GGA-PBE run on monoclinic zinc tin oxide ZnSnO3 (C2/m, no. 12), (1 0 0) facet, 6.3 Å film finished: theoretical band gap = 0.6 eV; vs expt.: bulk ZnSnO3 (R-3): band gap = 3.7 eV (powder, optical absorption)